We ran PBEsol on monoclinic WMo₂ (space group C2/m) and found that its lattice constant a is 9.413 Å, its lattice constant b is 4.430 Å and its lattice constant c is 5.433 Å.
We ran PBE on the point defect N_O (site 2 of 7) in triclinic ScInSiGeO₇ (space group P1) (1 in 21) and found that its lattice constant a is 4.879 Å, its lattice constant b is 5.508 Å, its lattice constant c is 5.543 Å, its mean distance from the doped site to its nearest neighbour is 1.825 Å and its change in volume per atom is 0.881 %.
When monoclinic ordered Hf₀.₅Zr₀.₅H₂ (space group C2/m) is calculated with PBE, the lattice constant a is 5.581 Å, the lattice constant b is 3.513 Å, the lattice constant c is 5.601 Å, the density is 8.472 g/cm³, the mean distance to the nearest neighbour is 2.052 Å and the β of the conventional cell is 102.2 °.
When the point defect Si_In (site 1 of 2) in rhombohedral ordered In₀.₄Al₀.₆Sb (space group R3m) (25% Si) is calculated with PBEsol, the lattice constant a is 4.459 Å, the lattice constant c is 53.40 Å, the mean distance from the doped site to its 4 nearest neighbours is 2.631 Å and the change in volume per atom is -1.892 %.
When a (0001) film of Ti (about 9 Å thick) is calculated with PBE, the lattice constant a is 2.934 Å, the mean distance to the nearest neighbour is 2.738 Å and the height between the outermost atoms is 6.747 Å.
When Ga substituting for Li in LiH (space group Fm-3m) (1 in 27) is calculated with PBE, the lattice constant a is 4.083 Å, the mean distance from the doped site to its 6 nearest neighbours is 2.250 Å and the change in volume per atom is 4.412 %.
Experimentally, MgS (Fm-3m) has a = 5.2 Å (cubic, 298 K). When niningerite (magnesium sulphide) is calculated with r2SCAN, the lattice constant a is 5.195 Å.
When orthorhombic ordered Ta₀.₅Nb₀.₅As₀.₅P₀.₅ (space group Imm2) is calculated with PBEsol, the lattice constant a is 3.362 Å, the lattice constant b is 3.387 Å, the lattice constant c is 11.47 Å, the density is 9.659 g/cm³, the mean distance to the nearest neighbour is 2.541 Å and the shortest distance between two atoms is 2.513 Å.
Experiment gives AlSb (F-43m) a = 6.14 Å (300 K) and a density of 4.26 g/cm³ (300 K). We ran PBEsol on zinc-blende aluminium antimonide and found that its lattice constant a is 6.157 Å, its density is 4.232 g/cm³, its mean distance to the nearest neighbour is 2.666 Å and its shortest distance between two atoms is 2.666 Å.
We ran PBE on the point defect B_C in tetragonal Ti₂CN (space group I4₁/amd) (25% B) and found that its lattice constant a is 4.302 Å, its lattice constant c is 8.629 Å, its mean distance from the doped site to its 6 nearest neighbours is 2.178 Å and its change in volume per atom is 1.276 %.
When monoclinic Cu₃In₂AlO₆ (space group C2/m) is calculated with PBE, the lattice constant a is 15.00 Å, the lattice constant b is 3.169 Å, the lattice constant c is 6.803 Å, the density is 5.889 g/cm³, the mean distance to the nearest neighbour is 1.918 Å and the β of the conventional cell is 108.6 °.
When cubic Co₃NiSi₈ (space group Pm3̄m) is calculated with PBEsol, the lattice constant a is 5.336 Å, the density is 5.031 g/cm³, the mean distance to the nearest neighbour is 2.306 Å and the mean distance from Ni to its 8 nearest neighbours is 2.329 Å.
We ran PBE on rhombohedral Pt₃PO₄F₃ (space group R3) and found that its lattice constant a is 11.57 Å and its lattice constant c is 4.687 Å.
When the point defect Ge_As (site 2 of 7) in monoclinic ordered In₀.₇₅Ga₀.₂₅P₀.₁₂₅As₀.₈₇₅ (space group Pm) (1 in 14) is calculated with r2SCAN, the lattice constant a is 5.961 Å, the lattice constant b is 4.208 Å, the lattice constant c is 17.00 Å, the mean distance from the doped site to its 4 nearest neighbours is 2.603 Å and the change in volume per atom is 0.069 %.
When K substituting for Ca in Na2CaOF2 (space group P4/mmm) (under +1% of biaxial strain in the (001) plane (on the ordered crystal's own axes), 1 in 4) is calculated with PBEsol, the lattice constant a is 4.693 Å, the lattice constant c is 4.577 Å, the mean distance from the doped site to its 6 nearest neighbours is 2.467 Å and the change in volume per atom is 0.826 %.
We ran r2SCAN on the point defect S_Se (5-fold site) in wilkmanite (trinickel tetraselenide) (space group C2/m) (25% S) and found that its lattice constant a is 11.84 Å, its lattice constant b is 3.545 Å, its lattice constant c is 6.085 Å, its mean distance from the doped site to its 5 nearest neighbours is 2.384 Å and its change in volume per atom is -3.857 %.
We ran r2SCAN on an isolated sheet of Hf₃SnSe₂S₆ and found that its lattice constant a is 7.424 Å, its lattice constant b is 12.76 Å and its height between the outermost atoms is 3.250 Å.
We ran PBE+D3(BJ) on the point defect Cl_S (site 1 of 4) in trigonal ordered In₀.₇₅Ga₀.₂₅S (space group P3m1) (25% Cl) and found that its lattice constant a is 3.754 Å, its lattice constant c is 16.22 Å, its mean distance from the doped site to its 3 nearest neighbours is 2.794 Å and its change in volume per atom is -1.317 %.
We ran PBEsol on triclinic In₅AlP₆ (space group P1) and found that its lattice constant a is 4.105 Å, its lattice constant b is 7.103 Å and its lattice constant c is 10.85 Å.
We ran PBEsol on Au3CuSn4 (space group C2/m) and found that its lattice constant a is 13.04 Å, its lattice constant b is 4.305 Å, its lattice constant c is 7.389 Å, its density is 10.96 g/cm³, its mean distance to the nearest neighbour is 2.708 Å and its β of the conventional cell is 124.4 °.
We ran PBE on In substituting for Ti in B2 TiZn (space group Pm-3m) (1 in 16) and found that its lattice constant a is 3.158 Å, its mean distance from the doped site to its 8 nearest neighbours is 2.797 Å and its change in volume per atom is 1.214 %.
We ran PBEsol on the point defect Bi_As (site 1 of 3) in rhombohedral ordered GaP₀.₂₅As₀.₇₅ (space group R3m) (1 in 12) and found that its lattice constant a is 3.994 Å, its lattice constant c is 39.08 Å, its mean distance from the doped site to its 4 nearest neighbours is 2.609 Å and its change in volume per atom is 2.227 %.
When BaSrSi4 (space group P2/m) is calculated with PBEsol, the lattice constant a is 5.140 Å, the lattice constant b is 4.022 Å and the lattice constant c is 6.912 Å.
Experimentally, NaCuO2 (C2/m) has a = 6.351, b = 2.747, c = 6.103 Å (powder, time-of-flight neutron diffraction, on the paper's own axes). When monoclinic NaCuO₂ (sodium cuprate(III)) (space group C2/m) is calculated with PBE, the lattice constant a is 6.665 Å, the lattice constant b is 2.771 Å and the lattice constant c is 6.121 Å.